First-principles data

N12 predicts that monoclinic MgMn5SSe5 in Cm (remark: not the ground state) has a volume of 16.5 Å³/atom.

DFT-r2SCAN predicts that Mg2Zn3CdSe2Te4 in C2 has a density of 4.892 g/cm³, a mean distance to the nearest neighbour of 2.610 Å, a lattice constant a of 6.157 Å, a lattice constant b of 18.36 Å, a lattice constant c of 6.158 Å and a β of the conventional cell of 90.36 °.

RPA@r2SCAN predicts that tetragonal MoRh in P4/mmm has a formation energy of -0.18 eV/atom.

DFT-r2SCAN predicts that monoclinic Cs3RbAu2P2 in Pm (remark: doubtful) has a mean electronic relative permittivity of 6.180 and a long-wavelength refractive index (mean over directions) of 2.486.

r2SCAN+SOC gives W2Mo2Si7Ge in I4mm (at 4.5 GPa) a density of states within about 0.4 eV of the Fermi level of 0.103 states/eV per atom.

DFT-r2SCAN predicts that rhombohedral HfZrCN in R3m has a resistivity times mean free path, ρλ (in the basal plane) of 10.37 10⁻¹⁶ Ω m² and a resistivity times mean free path, ρλ (along c) of 11.34 10⁻¹⁶ Ω m².

DFT-HSE06 gives Sb3AlAs4 in P3m1 (on the lattice of In3AlAs4) a computed band gap of 0.00 eV.

TASK predicts that hexagonal KCaP in P-62m has an electron effective mass of 0.35 m_e.

DFT (LDA) gives rhombohedral NaScAg2Cl6 in R3 (remark: doubtful) an electron effective mass of 2.28 m_e.

HSE06+D3(BJ) gives monoclinic IO2F (iodyl fluoride) in Cc (remark: doubtful: it relaxed to a cell whose proportions differ from the given one's by over 8%) a formation energy of -0.69 eV/atom.

PBEsol+DMFT predicts that hexagonal TaPdGe in P-62m has a largest lasting moment of a d shell in the paramagnet of 0.021 μB, a largest instantaneous moment of a d shell of 0.795 μB and a mass enhancement of the quasiparticles of 1.008.

DFT-r2SCAN predicts that monoclinic Sr2ZnNAs in P21/m has a hole mass (harmonic mean over directions) of 0.247 m_e.

DFT-PBEsol gives tetragonal MgCd2ZnSe4 in P-42m a bulk modulus of 54 GPa.

PBEsol+D3 gives tetragonal LaAuZn2Ga in I4mm (remark: doubtful: it includes the strain energy of another functional's geometry) a formation energy of -0.55 eV/atom.

DFT (LDA) predicts that hexagonal TiS (titanium monosulfide) in P-6m2 has a density of states within about 0.2 eV of the Fermi level of 0.195 states/eV per atom and a mean Fermi velocity of 2.243 10⁵ m/s.

DFT-PBEsol predicts that triclinic AlSb3Nb4O16 in P1 (remark: doubtful: the cell isn't fully relaxed) has a transverse speed of sound in a polycrystal of 2.531 km/s and an elastic Debye temperature of 350.8 K.

DFT-PBEsol gives Sc4CNO2 in I4/mmm a bulk modulus of 196 GPa.

DFT-HSE06 gives rhombohedral ordered Si0.5Ge0.25Sn0.25 in R3m a computed band gap of 0.53 eV.

r2SCAN+D3(BJ) gives monoclinic NaInAs2O7 in C2 (remark: doubtful: it includes the strain energy of another functional's geometry) a formation energy of -1.67 eV/atom.

DFT-r2SCAN predicts that rhombohedral CaZn3SeTe3 in R3m has a volume of 30.3 Å³/atom.

DFT-PBEsol predicts that rhombohedral TiVC2 in R-3m (remark: without LO-TO splitting) has a highest zone-center phonon of 745 cm-1.

DFT-PBEsol predicts that orthorhombic LaPdPt4 in Cmmm (remark: without LO-TO splitting) has a highest zone-center phonon of 251 cm-1.

vdW-DF predicts that tetragonal Ti3HfCN3 in I4mm has a computed band gap of 0.00 eV.

LMBJ gives NaAgIn2Se3Te in P1 an electron effective mass of 0.23 m_e.

DFT-r2SCAN predicts that tetragonal TiVW in I4mm has a lowest optical phonon at the zone centre (negative if imaginary) of 187.3 cm⁻¹.

DFT-r2SCAN gives trigonal KScTe2 in P-3m1 a hole mass (harmonic mean over directions) of 0.311 m_e.

PET-MAD-S 1.6 (machine-learned potential) gives rhombohedral NaGaIn2F6 in R-3m a formation energy of -2.52 eV/atom.

DFT-HSE06 predicts that tetragonal Cs2TeBr4I2 in I4/mmm has a formation energy of -1.13 eV/atom.

DFT-PBEsol gives CsAg2TlCl4 in P2/m a computed smallest direct gap of 2.278 eV.

DFT-HSE06 predicts that monoclinic Mg2CdHgZn2Te6 in P2 ((001) in-plane biaxial strain of +1.2%) has a longest distance from Mg to its first shell of neighbours of 2.868 Å and a strain normal to the (001) plane of -1.091 %.

DFT (LDA) predicts that Sr3Sc2O5Te in P4/mmm (remark: doubtful: it includes the strain energy of another functional's geometry) has a formation energy of -3.27 eV/atom.

DFT-r2SCAN gives fluorite-type strontium chloride ((111) in-plane biaxial strain of -1.2%) a volume of 28.2 Å³/atom. Experimentally, unstrained SrCl2 (Fm-3m) has a volume of 28.23 Å³/atom (diffraction).